Simulation summary

formula & space group & system & method & remark & result & experiment \\
\hline
NbO2 & Pbcn & - & PET-OMAD-S (machine-learned potential) & - & V/N 11.6 Å³/atom & NbO2 (I41/a): volume 11.71 Å³/atom (diffraction) \\
ordered Cs$_{0.25}$Rb$_{0.75}$H & Pm$\bar{3}$m & uniaxial strain ∥ [110]: +1.5%, transverse dimensions constant & GGA-PBEsol & - & strain energy per atom 0.343 meV/atom; uniaxial stress (tension positive) 0.329 GPa & - \\
ordered GaP$_{0.5}$Sb$_{0.5}$ & R3m & (0001) biaxial strain, ε = -0.5% & GGA-PBE & - & DOS within ~0.2 eV of E$_F$ 0.048 states/eV per atom; strain energy per atom 0.590 meV/atom; mean biaxial stress (tension positive) -0.641 GPa & - \\
CoRh & P3m1 & P3m1 atomic arrangement with 12% mixed pairs & PW91 & doubtful: it includes the strain energy of another functional's geometry & relative energy E$_{rel}$ (reference: P63/mmc ordering) 5.555 meV/atom & - \\
Ga$_2$InSb$_3$ & I$\bar{4}$m2 & (100) biaxial strain, ε = +2.4% & GGA-PBEsol & - & softest optical mode frequency at q = 0 (negative if unstable) 41.72 cm^-1 & - \\
MoS$_2$Se$_2$W & P$\bar{6}$m2 & (0001) biaxial strain, ε = +3% & PBE+D3(BJ) & doubtful: the gap is so narrow that the bands may be crossed or inverted & calculated E$_{gap}$ 0.07 eV & MoS2Se2W (alloy, P63/mmc): optical gap 1.74 eV (nanostructure, UV-Vis absorbance) \\
CaHfO$_6$SrTa & I$\bar{4}$ & - & GGA-PBEsol & - & crystal density 7.544 g cm⁻³; average nearest-neighbour interatomic distance 2.123 Å; unit-cell parameter a 5.612 Å; lattice constant c 8.151 Å; mean distance between the tantalum site and the 6 closest atoms 2.013 Å & - \\
HfSeSi & P4/nmm & at the lattice parameters of HfSiS & GGA-PBEsol & - & average nearest-neighbour interatomic distance 2.597 Å; mean distance between the selenium site and the 5 closest atoms 2.691 Å & - \\
BaO$_2$Sn & R3m & - & SCAN & doubtful: it includes the strain energy of another functional's geometry & heat of formation -1.96 eV/atom & - \\
CeLaRu$_2$Sn$_2$ & P$\bar{6}$m2 & - & r²SCAN & doubtful: it includes the strain energy of another functional's geometry & heat of formation -0.42 eV/atom & - \\
N$_3$Nb$_2$Ta & Immm & pressure: 6 GPa & r²SCAN & - & distance from tantalum to the furthest atom in its first coordination sphere 2.189 Å; ΔV/V$_0$ -1.830 % & - \\
CoCsF$_6$Y & P2$_1$/m & - & r²SCAN & - & largest local spin magnetic moment μ$_{spin}$ 2.710 μ_B & - \\
O$_6$TiV$_3$ & R3 & - & GGA-PBEsol & - & unit-cell parameter a 4.889 Å; lattice constant c 14.03 Å; crystal density 5.091 g cm⁻³; average nearest-neighbour interatomic distance 1.950 Å; minimum distance from Ti to its nearest neighbors 1.940 Å; distance from titanium to the furthest atom in its first coordination sphere 2.055 Å & - \\
BrNNi$_2$ & P3m1 & pressure: 20 GPa & revPBE & - & V/N 12.8 Å³/atom & - \\
Li2VSbO6 & P4/m & - & GGA-PBEsol & - & directionally averaged hole effective mass (harmonic mean) 1.659 m0 & - \\
Zr2TlC & P63/mmc & - & GGA-PBEsol & - & DOS within ~0.2 eV of E$_F$ 0.289 states/eV per atom & - \\
TiSnO4 & R-3m & - & GGA-PBEsol & - & calculated E$_{gap}$ 1.54 eV & - \\
Mo$_3$P & I$\bar{4}$2m & uniaxially strained by -0.75% along [001] & PET-OMat-S (machine-learned potential) & - & V/N 14.6 Å³/atom & unstrained Mo3P (I-42m): volume 14.46 Å³/atom (173 K, diffraction) \\
BaCaHf$_2$O$_6$ & P4mm & P4mm atomic arrangement with 33% mixed pairs & MACE-MPA-0 (machine-learned potential) & - & V/N 14.4 Å³/atom & - \\
PdSi$_2$Ti & Pmc2$_1$ & (100) biaxial strain, ε = -0.5% & LDA (VWN) & - & DOS within ~0.2 eV of E$_F$ 0.444 states/eV per atom & - \\
FeSb$_2$ & Pnnm & - & r²SCAN & doubtful: it includes the strain energy of another functional's geometry & heat of formation 0.13 eV/atom & formation enthalpy -15.1 kJ/mol (298 K) \\
C$_3$NTi$_4$ & R$\bar{3}$m & - & GGA-PBE & - & DOS within ~0.2 eV of E$_F$ 0.208 states/eV per atom & - \\
LaAsP2 & C2/m & -3% biaxial strain in the (010) plane & PET-OMat-S (machine-learned potential) & - & strain energy per atom 14.70 meV/atom; mean biaxial stress (tension positive) -3.744 GPa & - \\
ordered GeSe$_{0.75}$Te$_{0.25}$ & Pm & - & SCAN & - & electron effective mass 0.29 m0 & - \\
CoGe & R$\bar{3}$m & (11$\bar{2}$0) biaxial strain, ε = +0.5% & GGA-PBE & - & net magnetization 0.15 μB/atom & - \\
ordered Sn$_{0.5}$Ge$_{0.5}$O & Pmc2$_1$ & - & rev-vdW-DF2 & - & calculated E$_{gap}$ 0.74 eV & - \\
Co$_2$Fe$_2$Ni & R3m & - & GGA-PBE & - & unit-cell parameter a 2.509 Å; lattice constant c 31.04 Å; crystal density 8.486 g cm⁻³; average nearest-neighbour interatomic distance 2.488 Å; minimum distance from Fe to its nearest neighbors 2.509 Å; distance from iron to the furthest atom in its first coordination sphere 2.600 Å & - \\
ordered Si$_{0.0625}$Ge$_{0.9375}$ & P3m1 & - & GFN1-xTB (tight binding) & - & V/N 24.2 Å³/atom & - \\
SiV$_3$ & Fm$\bar{3}$m & - & GGA-PBE & - & V/N 13.0 Å³/atom & SiV3 (Pm-3n): volume 13.24 Å³/atom (diffraction) \\
BiSb$_5$Te$_6$ & P3m1 & - & PBE+D3(BJ) & - & V/N 31.5 Å³/atom & - \\
rhombohedral perovskite KNbO$_3$ & - & - & GGA-PBE & - & arithmetic mean of the Voigt and Reuss shear moduli 33.08 GPa; VRH-averaged elastic modulus E 89.41 GPa; single-crystal elastic constant C11 197.6 GPa; single-crystal elastic constant C12 70.05 GPa; single-crystal elastic constant C13 43.99 GPa & - \\
AgPt & P3m1 & - & GGA-PBEsol & - & heat of formation 0.00 eV/atom & - \\